Simulation summary

r2SCAN run on SnWSr4O8 (No. 123), +4.5% uniaxial strain parallel to [100] finished: cell volume per atom = 15 Å^3/atom
MACE-MPA-0 (machine-learned potential) run on PtNiRh6 (No. 65) finished: cell volume per atom = 14 Å^3/atom
optB88-vdW run on PdHF6 (C2/m), +0.75% biaxial strain in the (001) plane finished: cell volume per atom = 12 Å^3/atom
r2SCAN+rVV10 run on ZrSn2SSe5 (No. 156) finished: cell volume per atom = 26 Å^3/atom
PET-OMat-S (machine-learned potential) run on Al6AgCoRu2 (No. 38) finished: cell volume per atom = 14 Å^3/atom
r2SCAN run on In6Mg2N (No. 225) finished: cell volume per atom = 23 Å^3/atom
MACE-MPA-0 (machine-learned potential) run on Pt2RhMo3 (No. 156) finished: cell volume per atom = 15 Å^3/atom
PET-OMat-S+D3(BJ) (machine-learned potential) run on C3H6N8 (No. 2), under 4 GPa finished: cell volume per atom = 8 Å^3/atom; vs experimental value: C3H6N8 (P-1) at ambient pressure: volume 8.57 Å³/atom (150 K, diffraction)
WC run on ordered LuW0.5Mo0.5 (No. 99) finished: cell volume per atom = 21 Å^3/atom
r2SCAN run on Cd3SeTe2 (P-3m1) finished: cell volume per atom = 26 Å^3/atom
PBEsol run on HgCsNO3Cl2 (No. 194), +1% biaxial strain parallel to (10-10) finished: cell volume per atom = 22 Å^3/atom
r2SCAN run on GaCoNi2O6 (No. 146) finished: cell volume per atom = 9 Å^3/atom
PBEsol run on CuAgBrI (No. 156) finished: cell volume per atom = 27 Å^3/atom
PBEsol run on In2Cu3Sb (No. 38) finished: cell volume per atom = 18 Å^3/atom
r2SCAN+D3(BJ) run on PtSnZrSe6 (No. 156), +1% biaxial strain parallel to (0001) finished: cell volume per atom = 25 Å^3/atom
r2SCAN run on Hf4GaS8 (F-43m) finished: cell volume per atom = 22 Å^3/atom